First-principles data

| crystal | symmetry | system | functional | remark | result | lab value |
|---|---|---|---|---|---|---|
| ordered Ge0.25Si0.75O2 | No. 149 | - | PBE0@PBE | - | calculated smallest direct gap 7.471 eV | - |
| ScBa2TaO6 | P4/mmm | P4/mmm order with 67% unlike pairs | PBEsol | - | energy relative to the Pmm2 order -34.01 meV/atom | - |
| WMnO4 | No. 13 | ferromagnetic configuration | PBEsol | - | volume 11.2 Å³/atom | WMnO4 (P2/c): volume = 11.58 Å³/atom (diffraction) |
| AlNiCo | No. 156 | - | PBEsol | - | volume 11.4 Å³/atom | - |
| GeSi5C6 | No. 156 | at the lattice parameters of SnSi5C6 | PBE | - | lowest optical phonon at the zone centre (negative if imaginary) 117.9 cm⁻¹; mean electronic relative permittivity 7.464; long-wavelength refractive index (mean over directions) 2.732; birefringence (extraordinary less ordinary index) 0.061 | - |
| ScYAl2O6 | No. 156 | - | PBE | - | energy of formation -2.90 eV/atom | - |
| ordered Ta0.5Nb0.5PO5 | No. 6 | - | r2SCAN | - | hole mass (harmonic mean over directions) 2.605 m_e | - |
| Pd3Pt3Fe2 | No. 99 | - | PET-OMat-S (machine-learned potential) | - | volume 14.8 Å³/atom | - |
| Li2AgP | P63/mmc | at 3 GPa | LDA (VWN) | - | density of states within about 0.2 eV of the Fermi level 0.075 states/eV per atom | - |
| Ni6SbTe2 | No. 107 | under biaxial strain of +1% in the (110) plane | LDA | - | strain normal to the (110) plane -1.165 % | - |
| BiAgO2 | No. 194 | - | PBEsol | - | density 7.982 g/cm³; mean distance to the nearest neighbour 2.121 Å; lattice constant a 3.646 Å; lattice constant c 12.61 Å; shortest distance from Bi to another atom 2.384 Å | - |
| TaSi2C3 | No. 156 | under biaxial strain of -0.5% in the (11-20) plane | PBE | - | strain normal to the (11-20) plane 0.247 % | - |
| AlFe3Si | No. 221 | - | PBE | - | calculated band gap 0.00 eV | - |
| ordered ZnSn0.5Ge0.5O3 | No. 146 | - | r2SCAN | - | volume 10.7 Å³/atom | - |
| 4H-ZnS | No. 186 | under biaxial strain of -0.8% in the (10-10) plane | PBE+D4 | - | mean electron mass 0.18 m_e | unstrained ZnS (phase not stated): electron mass = 0.27 m_e |
| AlCuO2 | No. 99 | - | RPBE+U | - | density of states within about 0.2 eV of the Fermi level 0.135 states/eV per atom | - |
| InSbSeTe2 | - | sheet, biaxial strain ε∥ = +1.5% | PW91 | - | mean electron mass 0.31 m_e | - |
| Ti2PbCaO6 | No. 44 | - | PBE | - | calculated smallest direct gap 2.216 eV | - |
| FeCoNi | Imm2 | - | EAM (force field) | - | bulk modulus 156 GPa | FeCoNi (alloy, Fm-3m): bulk modulus = 177 GPa (from single-crystal sound velocities) |
| SnS2 | - | sheet | HSE06@PBE | - | calculated smallest direct gap 2.625 eV | - |
| GeBi2Sb2I2 | No. 166 | - | rev-vdW-DF2 | - | energy of formation -0.23 eV/atom | - |
| 1T-FeCl2 | - | under biaxial strain of -3% in the (0001) plane | rev-vdW-DF2 | - | lattice constant a 3.368 Å; lattice constant c 5.945 Å; density 3.603 g/cm³; mean distance to the nearest neighbour 2.428 Å; shortest distance from Cl to its first shell of neighbours 2.428 Å; longest distance from Cl to its first shell of neighbours 2.428 Å | unstrained FeCl2 (hexagonal, R-3m): density = 3.16 g/cm³ (298 K) |
| CdZn2S3 | Imm2 | -0.5% biaxial strain in the (100) plane | PBE | without LO-TO splitting | top optical phonon 314 cm-1 | - |
| AlB3N4 | No. 25 | at p = 4.5 GPa | HSE06@PBE | - | calculated band gap 4.06 eV | - |